Computed values

Compound, Space group, Case, Theory, Volume [Å³ per atom], observed
CuNi, P6̄m2, 1 + 1 superlattice, SOGGA, 11, -
Ca2SiGeO6, Fm-3m, 1 + 1 superlattice, PBEsol, 10, -
Sc₂TaNbN₄, R3m, 2 + 2 superlattice, PBEsol, 11, -
BaZnBiH, P3m1, -, PBEsol, 24, -
epsilon1-tricopper germanide, Pmmn, -, r²SCAN, 12, -
LaIr₂AsSi, I4mm, -, WC, 18, -
TiCdMg₂, P4/mmm, -, SevenNet-0 (machine-learned potential), 20, -
iridium(IV) oxide, Pa3̄, -, PBEsol, 10, IrO2 (P42/mnm): volume 10.68 Å³/atom (diffraction)
Ti₆AgAu, Pm3̄, 1 + 1 superlattice, EAM (force field), 18, -
ZnRuPt3, P2/m, 1 + 1 superlattice, r²SCAN, 15, -
Hf2IrPdSi2, Pmc21, 1 + 1 superlattice, PBEsol, 16, -
WIr₂, C2/m, -, HSE06, 14, -